- β-LiFePO<sub>4</sub>, element: Fe: PBEsol+U+V (U and V by linear response) maximum atomic moment m<sub>max</sub> within PBEsol+U+V 3.44 μ_B
- monoclinic Cs<sub>4</sub>TlIBr<sub>4</sub> in C2/m: DFT-PBE mean atomic volume 49.8 Å3/atom
- tetragonal Sr<sub>2</sub>CrOsO<sub>6</sub> in I4/m: DFT-PBE total magnetic moment per atom 0.00 Bohr magnetons per atom [observed: Sr2CrOsO6 (R-3): saturation moment per atom 0.022 μB (polycrystal, 4.5 K, vibrating-sample magnetometry up to 35 T)]
- monoclinic Mg<sub>3</sub>Mn<sub>2</sub>V<sub>2</sub>O<sub>8</sub> in C2/m: r2SCAN+rVV10 formation energy -2.55 eV/atom
- cubic YAu<sub>5</sub> in F-43m: DFT-r2SCAN total magnetic moment per atom 0.00 Bohr magnetons per atom
- Pr2CoCrO6 in P21/c: DFT-r2SCAN incompressibility 183 GPa
- monoclinic Mn<sub>2</sub>Fe<sub>3</sub>F<sub>15</sub> in C2/c: r2SCAN+U maximum spin polarization of the current over all directions 0.0 %, maximum altermagnetic splitting ΔE<sub>max</sub> 0.00 eV, average altermagnetic (AM) splitting of opposite-spin bands 0.000 eV, energy gain of the most stable altermagnetic configuration over the lowest non-altermagnetic one -1.8 meV per magnetic atom
- AgLa2MnO6 in P21/c: DFT-PBE mean atomic volume 13.3 Å3/atom
- orthorhombic HfMnP in Pnma, transition: Curie: DFT-PBE energy cost of spin disorder 126 meV per spin, fraction of the local moment magnitude retained in the spin-disordered state 90 %, pressure change ΔP induced by magnetic disorder -0.4 GPa
- Cu2ZnB2S5 in C2, #5: DFT-HSE06 theoretical E<sub>g</sub> (direct) 3.34 eV
- tetragonal BeB<sub>2</sub>C<sub>2</sub> in P-4m2: DFT-PBE mass per unit volume 2.88 g/cm3, atomisation energy per atom 6.34 eV/atom
- cubic Y<sub>2</sub>V<sub>2</sub>O<sub>7</sub> in Fd-3m: r2SCAN+U mass per unit volume 5.20 g/cm3, E<sub>compound</sub> − E<sub>competing</sub> phases 40 meV/atom
- rhombohedral K<sub>2</sub>CaPdF<sub>6</sub> in R-3: DFT-HSE06 total magnetic moment per atom 0.00 Bohr magnetons per atom
- orthorhombic Lu<sub>2</sub>Ni<sub>3</sub>B<sub>6</sub> in Cmmm: DFT-PBE mean atomic volume 10.2 Å3/atom [observed: volume 10.29 Å³/atom (diffraction)]
- SnSe in I41/amd: DFT-r2SCAN total magnetic moment per atom 0.00 Bohr magnetons per atom
- trigonal SrGaPbH in P3m1: DFT-r2SCAN total magnetic moment per atom 0.00 Bohr magnetons per atom
- orthorhombic CaEr<sub>6</sub>Ir<sub>2</sub>Po<sub>2</sub> in Imm2: DFT-r2SCAN (remark: 4f moments left out) total magnetic moment per atom 0.11 Bohr magnetons per atom
- Sr4Sn3VO12 in P21/m: r2SCAN+U mass per unit volume 6.16 g/cm3
- trigonal Mg<sub>2</sub>VO<sub>3</sub> in P-3m1: DFT-r2SCAN mass per unit volume 4.32 g/cm3, E<sub>compound</sub> − E<sub>competing</sub> phases 7 meV/atom, atomisation energy per atom 5.49 eV/atom
- monoclinic LiScTiO<sub>4</sub> in C2: DFT-r2SCAN mass per unit volume 3.57 g/cm3, atomisation energy per atom 6.35 eV/atom
- tetragonal CaH(NH<sub>2</sub>) in I4<sub>1</sub>md: DFT-r2SCAN E<sub>compound</sub> − E<sub>competing</sub> phases 47 meV/atom
- tetragonal LiMn<sub>2</sub>F<sub>6</sub> in P4<sub>2</sub>/mnm: DFT-PBE total magnetic moment per atom 1.00 Bohr magnetons per atom
- orthorhombic MnAu<sub>2</sub> in Pnma: DFT-r2SCAN highest magnetic moment on any atom 4.27 μ_B, magnetization 0.00 T, abs((N_↑ − N_↓)/(N_↑ + N_↓)) at E<sub>F</sub> 0.0 %, E(lowest non-FM order) − E(FM) -20 meV per magnetic atom [observed: MnAu2 (I4/mmm): ordered moment 3.6 μB (powder, for Mn, 0 K, neutron diffraction), saturation moment per atom 1.16 μB (in a saturating field, field-induced ferromagnetic state, above 20 kOe)]
- CsK2Sb in Fm-3m: an optimally tuned hybrid (PBE-based, with a spin-orbit correction) excess of the minimum direct energy gap over E<sub>g</sub> as predicted by the optimally tuned hybrid 0.00 eV
- Tl2InReO6 in Fm-3m: r2SCAN+rVV10 total magnetic moment per atom 0.00 Bohr magnetons per atom
- orthorhombic HoNiSi in Pnma: DFT-r2SCAN (remark: 4f moments left out) total magnetic moment per atom 0.00 Bohr magnetons per atom
- monoclinic Ca<sub>4</sub>FeO<sub>5</sub> in C2/m: r2SCAN+U mass per unit volume 3.77 g/cm3, E<sub>compound</sub> − E<sub>competing</sub> phases 35 meV/atom
- monoclinic MnRuBr<sub>6</sub> in C2, double counting: following, kelvin: 600: PBEsol+DMFT at 600 K, paramagnetic theoretical energy gap of the paramagnetic state from dynamical mean-field theory 0.3 eV, max. long-lived local moment m<sub>z</sub> (DMFT, PM phase) 4.8 μ_B, maximum instantaneous local moment along a single axis (DMFT) 4.80 μ_B
- CuFeO2 in Pna21: DFT-r2SCAN total magnetic moment per atom 0.00 Bohr magnetons per atom [observed: CuFeO2 (delafossite, rhombohedral, R-3m): saturation moment per atom 1.25 μB (powder, in a saturating field, 8 K, pulsed-field magnetization)]
- tetragonal TiTa<sub>2</sub>WIr<sub>4</sub> in P4/mmm: DFT-PBE formation energy -0.54 eV/atom
- orthorhombic CrOsO<sub>4</sub> in P2<sub>1</sub>2<sub>1</sub>2: r2SCAN+U total magnetic moment per atom 0.00 Bohr magnetons per atom
- monoclinic Ag<sub>2</sub>CuFe<sub>2</sub>O<sub>6</sub> in C2: a learned potential, which relaxed it where DFT didn't volume of the structure optimised with an ML potential alone 12.39 Å3/atom, formation energy after relaxation with a machine-learned potential only -0.856 eV/atom, energy above hull (E<sub>hull</sub>) from relaxation with only a machine learning interatomic potential 132 meV/atom